First-principles data

We ran DFT (r2SCAN) on TiTa2W6 [P-31m] and found that its volume is 16.3 Å³/atom.
We ran HSE06+D3 on C4H6I2N2Zn [Cmcm] (at a pressure of 4 GPa) and found that its volume is 13.8 Å³/atom. In experiments on C4H6I2N2Zn (Cmcm) at ambient pressure, the volume is 17.37 Å³/atom (220 K, diffraction).
We ran DFT (r2SCAN) on Cu3BiTe4 [P-43m] and found that its volume is 28.7 Å³/atom.
When ZnTe (zinc telluride) [P63/mmc] is calculated with MACE-MPA-0 (machine-learned potential), the volume is 24.2 Å³/atom. When ZnTe (F-43m) is measured, the volume is 28.08 Å³/atom (diffraction).
When Ti3NbAlCo [Amm2] is calculated with DFT (r2SCAN), the volume is 15.7 Å³/atom.
When K2Au2SeS5 [C2] is calculated with hybrid DFT (HSE06), the volume is 29.8 Å³/atom.
We ran MS0 on Mg3OSe2 [Immm] and found that its volume is 16.6 Å³/atom.
When Ge6Si5C3 [Cm] (at a pressure of 4 GPa) is calculated with DFT-PBEsol, the volume is 16.1 Å³/atom.